Simulation summary

orthorhombic Nb3V2 [Fmmm]; GGA-PBEsol; a 4.442 Å; lattice parameter b 4.450 Å; c-axis length 15.91 Å; ρ_calc 8.038 g/cm3; mean NN distance 2.703 Å; mean interatomic distance between niobium and its 8 nearest neighbouring atoms 2.749 Å
rhombohedral Cd4Zn3S6Se [R3m], (0001)-plane biaxial strain: +0.5%; HSE06; a 4.054 Å; c-axis length 69.81 Å; ρ_calc 4.598 g/cm3; mean NN distance 2.450 Å; smallest first-neighbour distance of selenium 2.458 Å; longest Se–X distance (X = first-shell neighbor) 2.592 Å
rhombohedral CaBiO3 [R3]; r²SCAN; a 5.881 Å; c-axis length 14.83 Å; ρ_calc 6.662 g/cm3; mean NN distance 2.179 Å; smallest first-neighbour distance of oxygen 2.076 Å; longest O–X distance (X = first-shell neighbor) 2.355 Å
trigonal Ga3AlPAs3 [P3m1]; HSE06; a 3.969 Å; c-axis length 13.07 Å; ρ_calc 4.581 g/cm3; mean NN distance 2.423 Å; smallest first-neighbour distance of aluminum 2.439 Å; longest Al–X distance (X = first-shell neighbor) 2.466 Å
RhPt2Sn [P4/mmm], +2.4% uniaxial strain along [110]; r²SCAN; a 3.990 Å; c-axis length 4.019 Å; ρ_calc 15.89 g/cm3; mean NN distance 2.781 Å; smallest first-neighbour distance of platinum 2.781 Å; longest Pt–X distance (X = first-shell neighbor) 2.860 Å
orthorhombic MnPd2PtO6 [Cmmm]; r²SCAN; a 7.129 Å; lattice parameter b 9.926 Å; c-axis length 3.175 Å; ρ_calc 8.260 g/cm3; mean NN distance 2.006 Å; smallest first-neighbour distance of oxygen 1.947 Å
chalcostibite CuSbS2, -1.5% uniaxial strain parallel to [100]; r²SCAN; a 5.992 Å; lattice parameter b 3.800 Å; c-axis length 14.62 Å; ρ_calc 4.979 g/cm3; mean NN distance 2.321 Å; smallest first-neighbour distance of copper 2.274 Å; vs experiment: CuSbS2 (Pnma): a = 6.016, b = 3.797, c = 14.499 Å (powder XRD, on the paper's own axes); unstrained CuSbS2 (chalcostibite, Pnma): density = 5.011 g/cm³ (calculated from X-ray cell)
orthorhombic RbNbS3 [Cmc21]; GGA-PBEsol; a 7.073 Å; lattice parameter b 12.16 Å; c-axis length 5.911 Å; ρ_calc 3.586 g/cm3; mean NN distance 2.539 Å
TiPt5 [Cmmm]; r²SCAN; a 3.879 Å; lattice parameter b 11.81 Å; c-axis length 3.967 Å; ρ_calc 18.70 g/cm3; mean NN distance 2.718 Å
Hg2ZnTe3 [Imm2]; r²SCAN; a 4.528 Å; lattice parameter b 13.59 Å; c-axis length 6.433 Å; ρ_calc 7.128 g/cm3; mean NN distance 2.714 Å
HfNbTi2C4 [P2/m]; r²SCAN; a 5.430 Å; lattice parameter b 3.151 Å; c-axis length 5.458 Å; ρ_calc 7.831 g/cm3; mean NN distance 2.205 Å; conventional-cell β 109.5 deg
beta-HgS [F-43m]; r²SCAN; a 5.939 Å; ρ_calc 7.378 g/cm3; mean NN distance 2.571 Å; mean interatomic distance between mercury and its 4 nearest neighbouring atoms 2.571 Å; vs experiment: a = 5.84 Å (β, zincblende, 298 K), density = 7730 kg/m³ (β, 298 K)
orthorhombic HfZrCo2Zn [Imm2], +0.75% uniaxial strain parallel to [010]; r²SCAN; a 4.026 Å; lattice parameter b 5.217 Å; c-axis length 7.359 Å; ρ_calc 9.733 g/cm3; mean NN distance 2.463 Å; smallest first-neighbour distance of hafnium 2.610 Å
monoclinic LaN2 [C2/c]; r²SCAN; a 6.728 Å; lattice parameter b 4.125 Å; c-axis length 6.514 Å; ρ_calc 6.306 g/cm3; mean NN distance 1.656 Å; conventional-cell β 103.5 deg
monoclinic AlBiSe [P21/m], +2.4% uniaxial strain parallel to [010]; r2SCAN+D3(BJ); a 6.145 Å; lattice parameter b 4.076 Å; c-axis length 7.447 Å; ρ_calc 5.786 g/cm3; mean NN distance 2.535 Å; smallest first-neighbour distance of selenium 2.443 Å
rhombohedral CsClF6 [R-3], (0001)-plane biaxial strain: -0.8%; r²SCAN; a 7.716 Å; c-axis length 7.904 Å; ρ_calc 3.451 g/cm3; mean NN distance 1.959 Å; smallest first-neighbour distance of chlorine 1.796 Å; longest Cl–X distance (X = first-shell neighbor) 1.796 Å